{"compound": "rock-salt GeTe", "method": "MACE-MPA-0 (machine-learned potential)", "arithmetic mean of the Voigt and Reuss shear moduli [GPa]": 32.27, "Hill-averaged Young's modulus [GPa]": 79.42, "single-crystal elastic constant C11 [GPa]": 143.3, "single-crystal elastic constant C12 [GPa]": 2.03, "single-crystal elastic constant C44 [GPa]": 17.91, "Hill-averaged Poisson ratio": 0.231, "measured": "GeTe (R3m): shear modulus = 23.4 GPa (ultrasonic pulse-echo time of flight), Young's modulus = 50.9 GPa (resonant ultrasound spectroscopy at room temperature); GeTe (rhombohedral, R3m): Poisson's ratio = 0.25 (ceramic, 300 K, derived from ultrasonic sound velocities)"}
{"compound": "wurtzite LiF", "method": "DFT-PBEsol", "incompressibility [GPa]": 55, "measured": "LiF (Fm-3m): bulk modulus = 67.1 GPa"}
{"compound": "Ba1 Fe2 I2 P2", "space_group": "Immm", "system": "[100] axis strained by +1%, remaining dimensions unchanged", "method": "DFT-PBEsol", "net magnetization [μB/atom]": 0.34}
{"compound": "manganese zinc oxide (MnZnO2)", "space_group": "Pmc21", "system": "-1% (001) biaxial strain", "method": "DFT-PBE", "longest center-to-vertex distance in the O coordination polyhedron [angstrom]": 2.065, "(001) out-of-plane strain [%]": 1.098}
{"compound": "Nb1 S1 Se3 W1", "space_group": "P3m1", "method": "GFN1-xTB (tight binding)", "mean atomic volume [Å^3/atom]": 17.8}
{"compound": "Ge2 Mn2 Se3 Te1", "space_group": "Pm", "system": "[100] axis strained by -2.4%, remaining dimensions unchanged", "method": "DFT (LDA)", "net magnetization [μB/atom]": 1.16}
{"compound": "B1 Cr1 Fe1 Sb1", "space_group": "Pmn21", "method": "DFT-r2SCAN", "average DOS within approximately ±0.2 eV of the Fermi level [states/eV per atom]": 0.400, "spin polarisation in the vicinity of the Fermi level [%]": 6.14, "largest atomic spin magnetic moment [μB]": 2.617}
{"compound": "C1 Ge3 Si2", "space_group": "P3m1", "system": "-1.5% biaxial strain in (0001), no Poisson relaxation", "method": "SCAN", "average DOS within approximately ±0.2 eV of the Fermi level [states/eV per atom]": 0.079}
{"compound": "gallium aluminum phosphide (Ga3AlP4)", "space_group": "Amm2", "system": "at a pressure of 4.5 GPa", "method": "rSCAN", "harmonic average of the effective mass of holes over crystal directions [mₑ]": 0.264}
{"compound": "O6 Pb1 Sn1 Sr1 Ti1", "space_group": "I-4", "system": "+1.5% (100) biaxial strain", "method": "DFT-r2SCAN", "remark": "doubtful", "average electron effective mass [mₑ]": 0.64}
{"compound": "yttrium scandium aluminum oxide (YScAl2O6)", "space_group": "P-3m1", "method": "GW (G₀W₀@PBEsol)", "theoretical smallest direct gap [eV]": 5.978}
{"compound": "gold indium sulfide (AuInS2)", "system": "two-dimensional (2D) nanosheet", "method": "DFT-PBE", "lowest optical-branch frequency at the BZ center (negative for an imaginary mode) [cm⁻¹]": 33.19}
{"compound": "cubic SrSnO3", "space_group": "Pm-3m", "method": "DFT-PBE", "ρ [g/cm3]": 6.074, "mean distance to the closest neighbouring atom [angstrom]": 2.226, "unit cell dimension a [angstrom]": 4.112, "⟨d_NN⟩ (Sr site, 12-fold coordination) [angstrom]": 2.908, "measured": "SrSnO3 (orthorhombic, Pnma): density = 6.56 g/cm³ (powder, X-ray density)"}
{"compound": "Se5 Te3 W4", "space_group": "Cm", "system": "uniaxial strain ε = +0.75% along [001]", "method": "PBE+D3(BJ)", "harmonic average of the effective mass of holes over crystal directions [mₑ]": 0.997, "energy relative to the unstrained structure [meV atom⁻¹]": 0.624, "uniaxial stress (tension positive) [GPa]": 1.225}
{"compound": "Re-Ag-In compound Re2AgIn", "space_group": "P4/mmm", "method": "DFT-r2SCAN", "average DOS within approximately ±0.2 eV of the Fermi level [states/eV per atom]": 1.011, "mean Fermi speed [10⁵ m/s]": 4.223}
{"compound": "Se3 Te1 Ti4", "space_group": "P-6m2", "method": "SevenNet-0 (machine-learned potential)", "ΔE_f [eV/atom]": -0.98}
{"compound": "2H-WSe2", "system": "-3% (0001) biaxial strain", "method": "GW (G₀W₀@PBE)", "theoretical smallest direct gap [eV]": 1.991, "measured": "unstrained WSe2 (2H, P63/mmc): smallest direct gap = 1.78 eV (single crystal, 117 K, A exciton series limit, n = 2 to 5, thickness above 200 nm, exciton absorption series)"}
{"compound": "Y-Ag-Sn compound YAgSn", "space_group": "P-62m", "method": "DFT-r2SCAN", "mean atomic volume [Å^3/atom]": 23.6}
{"compound": "barium strontium titanium oxide (Ba2SrTi3O9)", "space_group": "Cmmm", "system": "uniaxial strain ε = +2.4% along [100]", "method": "DFT-PBE", "mean atomic volume [Å^3/atom]": 12.9}
{"compound": "InGa2Sb3", "space_group": "Imm2", "method": "DFT-PBEsol", "remark": "doubtful: it includes the strain energy of another functional's geometry", "ΔE_f [eV/atom]": -0.11}
{"compound": "silver copper manganese antimonide (AgCuMn2Sb2)", "space_group": "P-4m2", "system": "+0.75% (001) biaxial strain", "method": "MACE-MPA-0 (machine-learned potential)", "energy relative to the unstrained structure [meV atom⁻¹]": 0.425, "average in-plane normal stress (+ tensile, − compressive) [GPa]": 0.479}
{"compound": "Al6 N1 P3 Sb2", "space_group": "P3m1", "system": "at a pressure of 6 GPa", "method": "DFT-r2SCAN", "theoretical energy band gap [eV]": 0.00}
{"compound": "Hg1 I2 N1 Sb1", "space_group": "Amm2", "method": "DFT (LDA)", "ΔE_f [eV/atom]": 0.22}
{"compound": "barium strontium hafnium oxide (Ba2SrHf3O9)", "space_group": "Cmmm", "method": "DFT-PBE", "theoretical energy band gap [eV]": 3.66}